Simulation summary

[DFT (PBEsol)] Co3NiRu4 (Im-3m, cubic), in the unit cell of Co3NiMn4 (remark: without LO-TO splitting): highest zone-center phonon frequency = 313 cm⁻¹
[PET-OMat-S (machine-learned potential)] NOSb (Cc, monoclinic), under biaxial strain of +1% in the (001) plane, other dimensions fixed (remark: without LO-TO splitting): highest zone-center phonon frequency = 813 cm⁻¹
[r2SCAN meta-GGA] Cd2Mg4S3Se3 (P3m1) (remark: without LO-TO splitting): highest zone-center phonon frequency = 380 cm⁻¹
[BEEF-vdW] rhombohedral Sb2Te3, +3.6% [11-20]/[0001] shear strain (remark: without LO-TO splitting): highest zone-center phonon frequency = 162 cm⁻¹ [observed: unstrained Sb2Te3 (rhombohedral, R-3m): highest zone-centre phonon = 165 cm⁻¹ (Raman spectroscopy)]
[DFT (PBEsol)] HgMg2Sn (Fm-3m, cubic) (remark: without LO-TO splitting): highest zone-center phonon frequency = 171 cm⁻¹
[DFT (PBEsol)] CrRuTaZr (P4mm, tetragonal), in the unit cell of TaNbCrRu (remark: without LO-TO splitting): highest zone-center phonon frequency = 286 cm⁻¹
[r2SCAN meta-GGA] AlAs3Ga4N2 (R3m, rhombohedral), in the unit cell of Ga4AlN2P3 (remark: without LO-TO splitting): highest zone-center phonon frequency = 744 cm⁻¹
[DFT (PBEsol)] AsNa3 (Pm-3m, cubic) (remark: without LO-TO splitting): highest zone-center phonon frequency = 251 cm⁻¹
[HSE06 hybrid DFT] CuIrZn4 (P4/mmm, tetragonal) (remark: without LO-TO splitting): highest zone-center phonon frequency = 202 cm⁻¹
[DFT (PBEsol)] AuCu5Ga2 (I4/mmm, tetragonal) (remark: without LO-TO splitting): highest zone-center phonon frequency = 241 cm⁻¹
[r2SCAN+D4] Ra3SrO4 (Cmmm) (remark: without LO-TO splitting): highest zone-center phonon frequency = 411 cm⁻¹
[HSE06 hybrid DFT] Ni2Cd3 (P-3m1), on the lattice of Pd2Cd3 (remark: without LO-TO splitting): highest zone-center phonon frequency = 150 cm⁻¹